Co2TiHfGe4 in No. 99 by GGA-PBEsol -> average volume per atom 15 A^3/atom
lithium oxide in No. 62, [001] axis strained uniaxially by -0.75% by rigid-ion Morse (force field) -> average volume per atom 8 A^3/atom; vs experiment: unstrained Li2O (Fm-3m): volume = 8.22 Å³/atom (diffraction)
Cu5Pd4 in No. 71 by HSEsol -> average volume per atom 13 A^3/atom
GeSn2Zn3O6 in P4mm, at 2 GPa by r²SCAN+rVV10 -> average volume per atom 14 A^3/atom
Ti2WNb3C6 in No. 12 by SevenNet-0 (machine-learned potential) -> average volume per atom 11 A^3/atom
MnFe3 in P63/mmc by GGA-PBEsol (remark: doubtful) -> average volume per atom 10 A^3/atom
NiRu2Mo in No. 123 by BEEF-vdW -> average volume per atom 14 A^3/atom
TaFeGa5 in P4/mmm, -2.25% biaxial strain in the (001) plane by rSCAN -> average volume per atom 15 A^3/atom